First-principles data

When GeZr2C3 in P3m1 is calculated with DFT-r2SCAN, the theoretical density is 5.358 g/cm^3, the average distance from each atom to its closest neighbor is 2.098 Å, the unit-cell edge length a is 3.474 Å, the lattice constant c is 17.26 Å and the ⟨dNN⟩ (Zr site, 4-fold coordination) is 2.173 Å.
When ordered Mg0.5Hg0.5O in R-3m is calculated with DFT-PBEsol, the ΔEf is -1.6 eV atom⁻¹.
We ran TM on ZrAgIn2 intermetallic in P4/mmm and found that its ΔEf is -0.3 eV atom⁻¹.
When Hg2Zn4S3Se3 in P3m1 is calculated with DFT-HSE06, the unit-cell edge length a is 4.046 Å, the lattice constant c is 19.88 Å, the theoretical density is 5.865 g/cm^3 and the average distance from each atom to its closest neighbor is 2.415 Å.
We ran DFT-PBEsol on NbIr7 in Fm-3m (on the lattice of ZrIr7) and found that its electron-phonon coupling strength λ is 0.474 and its electron mean free path at 300 K is 6.719 nm.
We ran optB88-vdW on FeIr5 in Cmmm (+2.4% uniaxial strain along [100]) and found that its net magnetic moment μ is 0.0 μ_B/atom.
We ran PET-MAD-S 1.6+D3(BJ) (machine-learned potential) on HgB2C8N8 in P-3m1 and found that its V/N is 17 Å3/atom.
We ran LAK on Hf2GeN in P63/mmc (+2.4% biaxial strain in the (0001) plane) (remark: doubtful) and found that its E(ε) − E(0) is 11.10 meV/atom.
When yttrium lutetium silver oxide (YLuAgO2) in I4mm is calculated with rev-vdW-DF2 (remark: doubtful: it includes the strain energy of another functional's geometry), the ΔEf is -2.6 eV atom⁻¹.
When PdNiAuSn intermetallic in I-4m2 is calculated with SevenNet-0 (machine-learned potential), the ΔEf is -0.2 eV atom⁻¹.
When SrCaPBr in R3m is calculated with PET-MAD-S 1.6+D3(BJ) (machine-learned potential) (remark: without LO-TO splitting), the maximum zone-center phonon frequency (no LO-TO splitting) is 255 cm-1.
When InGaSeTe in P3m1 (-0.5% biaxial strain in the (0001) plane) is calculated with DFT (LDA) (remark: doubtful: the gap is so narrow that the bands may be crossed or inverted), the calculated minimum direct band gap is 0.059 eV.
When AlS in P63/mmc (at 6 GPa) is calculated with HSE06+D3, the ΔV/V0 is -12.99 %.
When NiYScSiO6 in R3 is calculated with DFT-PBEsol, the directional harmonic mean hole mass ⟨1/mh*⟩⁻¹ is 4.029 m_0, the modulus of rigidity (Hill average) is 77.72 GPa, the aggregate Young's modulus Y (VRH) is 204.4 GPa, the max. Γ phonon freq. (computed cell) is 741.8 cm-1, the largest atomic spin magnetic moment is 1.557 μ_B and the E_mix (ref. NiY2SiO6 and NiSc2SiO6, both R-3) is 6.966 meV/atom.
When indium gallium aluminum antimonide (In2GaAlSb4) in Amm2 is calculated with DFT (LDA), the Debye characteristic temperature from elastic data is 231.9 K.
When HfSnGe2O8 in Cmmm is calculated with DFT-PBEsol (remark: without LO-TO splitting), the maximum zone-center phonon frequency (no LO-TO splitting) is 796 cm-1.
When WSi3O8 in Immm is calculated with r2SCAN+D3(BJ)-ATM (remark: doubtful: the gap is so narrow that the bands may be inverted), the directional harmonic mean hole mass ⟨1/mh*⟩⁻¹ is 1.379 m_0.
When Pt4Ni6LiAu in I4/mmm is calculated with AM05 (remark: doubtful: it includes the strain energy of another functional's geometry), the ΔEf is -0.1 eV atom⁻¹.
When Cu3Sn intermetallic in Pm-3m is calculated with DFT-PBEsol, the unit-cell edge length a is 3.814 Å, the theoretical density is 9.260 g/cm^3, the average distance from each atom to its closest neighbor is 2.697 Å and the average nearest-neighbor distance around Cu (CN = 12) is 2.697 Å. Experimentally, Cu3Sn (phase not stated) has a density of 8.9 g/cm³ (298 K).
We ran DFT-r2SCAN on tetragonal potassium azide and found that its V/N is 16 Å3/atom. Experiment gives it a volume of 16.62 Å³/atom (diffraction).
When Cs2Cd2SSe2 in C2/m is calculated with DFT-HSE06, the calculated band gap is 2.3 eV.
When W3Mn intermetallic in Fm-3m is calculated with SevenNet-l3i5 (machine-learned potential), the longitudinal sound velocity vl (polycrystalline) is 4.408 km/s, the transverse wave speed cT in a polycrystalline solid is 1.801 km/s and the Debye characteristic temperature from elastic data is 247.3 K.
When Ba4HfGe3O12 in P4/mmm is calculated with DFT-PBEsol, the V/N is 12 Å3/atom.
When vanadium niobium carbide (VNbC2) in R-3m is calculated with DFT-r2SCAN, the (ρλ)_ab is 8.618 10⁻¹⁶ Ω m² and the c-axis resistivity–mean free path product is 11.12 10⁻¹⁶ Ω m².
When Pt3Al in Pm-3m (-2.4% biaxial strain in the (001) plane) is calculated with DFT-PBEsol, the V/N is 14 Å3/atom.
We ran DFT-PBEsol on Pd5In intermetallic in P4/mmm (on the lattice of Au5In) and found that its c-axis resistivity–mean free path product is 12.06 10⁻¹⁶ Ω m².
When Tl2MoO2S2 in C2/c is calculated with MS0 (remark: doubtful: it includes the strain energy of another functional's geometry), the ΔEf is -1.0 eV atom⁻¹.
When PdZn2 intermetallic in Fm-3m is calculated with r2SCAN-L, the V/N is 17 Å3/atom.
When SnGeSi2O8 in P2/m is calculated with PBE0, the calculated band gap is 5.3 eV.
When In4Ni4BiSb3 in P-43m is calculated with AM05, the V/N is 20 Å3/atom.
We ran r2SCAN+D3(BJ)-ATM on titanium palladium silicide (TiPd5Si4) in P4/mmm and found that its net magnetic moment μ is 0.1 μ_B/atom.
When MgAuCu2 in I4/mmm is calculated with DFT-PBEsol, the V/N is 14 Å3/atom.